{"compound": "Sr2OI2", "space_group": "Ibam", "method": "HSE06+BSE", "index of refraction at 589 nm (excitons included)": 2.132}
{"compound": "stannite-type Cu₂HgSnS₄", "system": "uniaxial strain ε = -2% along [110]", "lab value": "unstrained Cu2HgSnS4 (I-42m): band gap 0.83 eV (powder, UV/Vis/NIR diffuse reflectance)", "method": "HISS", "calculated energy gap [eV]": 1.44}